* KVO3 in P21/m: r2SCAN meta-GGA first-neighbor distance r(V–O) 1.63 Å, first-neighbor distance r(K–O) 2.68 Å
* Zn2K2Si8O19 in #5: r2SCAN meta-GGA shear modulus of elasticity 38.4 GPa, elastic modulus (E) 91.8 GPa, Poisson ratio 0.20, ρ_calc 2.94 g/cm3, bulk modulus 45.1 GPa, universal anisotropy index (5G_V/G_R + K_V/K_R − 6) 0.69
* CrSrCsF6 in #74: r2SCAN+U formation energy from the elements -3.48 eV atom⁻¹
* BiSr3N in #221: GW (G₀W₀@r2SCAN) computed smallest direct gap 1.09 eV, VBM quasiparticle weight Z 0.73, Z_CBM 0.78, computed band gap including spin-orbit coupling 0.88 eV, computed spin-orbit-corrected direct band-gap energy 0.88 eV; vs observed: band gap 0.89 eV (powder, diffuse reflectance)
* PuScF6 in #225: r2SCAN+U Pu magnetic moment 4.39 μB
* RhCaNaCl6 in #163: r2SCAN+rVV10 conduction-band effective mass 8.20 mₑ
* Cr2GaNa3O6 in #12: r2SCAN+U antiferromagnetic transition temperature 10 K, T_MFA 34 K, T_CW -56 K, spin-wave bandwidth 5.1 meV, largest spin-wave velocity 2.4 km s⁻¹
* RuScCa2O6 in #14: r2SCAN shifted to the HSE06 gap computed E_onset − E_g 0.53 eV, threshold energy for direct absorption of 10 per micrometer 2.94 eV, absorption coefficient at 589 nm from direct transitions 0.00 per μm, maximum theoretical PV efficiency for a 0.5-micrometer-thick absorber (direct absorption only) 7.0 %
* In4Au3PdLa2 in #115: r2SCAN meta-GGA per-atom electron population of the occupied La(5d) states 2.0, occupied La 5d band centre relative to E_F -2.12 eV, per-atom electron population of the occupied La(4f) states 0.1, occupied La 4f band centre relative to E_F -1.56 eV, per-atom electron population of the occupied Pd(4d) states 9.4, occupied Pd 4d band centre relative to E_F -2.83 eV
* Ag2NiGaF7 in Imma: r2SCAN+U hole eff. mass (b direction) 19 mₑ, m_h* (∥ a) 33 mₑ
* CuIr2MgSc4 in #166: r2SCAN meta-GGA elastic stiffness constant C11 179 GPa, elastic stiffness constant C12 93.4 GPa, elastic stiffness constant C13 88.0 GPa, elastic stiffness constant C33 179 GPa, elastic stiffness constant C44 30.9 GPa, elastic stiffness constant C14 -9.2 GPa
* In2ZnTe3S in #1: r2SCAN+rVV10 shifted to the HSE06 gap computed E_onset − E_g 0.07 eV, threshold energy for direct absorption of 10 per micrometer 2.50 eV, absorption coefficient at 589 nm from direct transitions 3.5 per μm, maximum theoretical PV efficiency for a 0.5-micrometer-thick absorber (direct absorption only) 25.8 %
* Zn2SiO5 in #44: r2SCAN meta-GGA electron density-of-states effective mass 0.53 mₑ, effective density of states at the conduction band edge at 300 K 9.6e+18 cm^-3, E_CB2 − E_CB1 1.43 eV, valence-band hole effective mass 9.1 mₑ, hole DOS mass m_dh 13 mₑ, effective density of states in the valence band at 300 K 1.2e+21 cm^-3
* UKCl6 in #5: HSE06 hybrid DFT computed smallest direct gap 3.84 eV
* LaSrNaF6 in #143: r2SCAN + SOC band gap E_g including spin-orbit coupling (r2SCAN) 7.33 eV
* In2Cu2Pd3 in #12: r2SCAN meta-GGA interband contribution to ε_2 at 0.5 eV 37, interband contribution to ε_2 at 0.75 eV 14, interband contribution to ε_2 at 1 eV 13, interband contribution to ε_2 at 1.25 eV 14, interband contribution to ε_2 at 1.5 eV 8.7, interband contribution to ε_2 at 2 eV 8.5
* Gd5Y11O24 in P1: r2SCAN meta-GGA bulk-to-shear modulus ratio 2.31, longitudinal sound velocity 6.27 km s⁻¹, shear-wave speed c_s 3.29 km s⁻¹, Debye sound velocity v_D 3.68 km s⁻¹, T_Debye 442 K, minimal lattice thermal conductivity (k_min) 1.2 W/mK
* C5H13N3O5 in #4: r2SCAN+rVV10 per-atom electron population of the occupied N(2p) states 3.2, occupied N 2p band centre relative to the VBM -7.11 eV
* CuCoSc2C in #123: r2SCAN meta-GGA interband contribution to ε_2 at 0.5 eV 69, interband contribution to ε_2 at 0.75 eV 29, interband contribution to ε_2 at 1 eV 25, interband contribution to ε_2 at 1.25 eV 20, interband contribution to ε_2 at 1.5 eV 14, interband contribution to ε_2 at 2 eV 14
* MgMnNiRh in F-43m: r2SCAN meta-GGA magnetic moment 1.14 μB/atom
* BiCoZr2 in #11: r2SCAN meta-GGA first-neighbor distance r(Zr–Co) 2.60 Å, first-neighbor distance r(Co–Bi) 2.74 Å
* Ir2PbO6 in #162: r2SCAN meta-GGA volume per atom 13.5 A^3/atom
* BaCu2Ga3 in Cmcm: r2SCAN meta-GGA unscreened Drude plasma energy 3.10 eV, unscreened plasma energy (minimum over polarisation directions) 2.01 eV, lowest plasmon energy ħω_pl 12.07 eV, plasmonic quality factor −ε_1/ε_2 at 633 nm 0.03, solar absorptivity of the opaque material 41 %, visible light transmittance of a 10 nm film 18 %
* Zn2PtSr in #62: r2SCAN meta-GGA ⟨q_Bader⟩(Sr) 1.35 e, ⟨q_Bader⟩(Pt) -1.44 e, ⟨q_Bader⟩(Zn) 0.05 e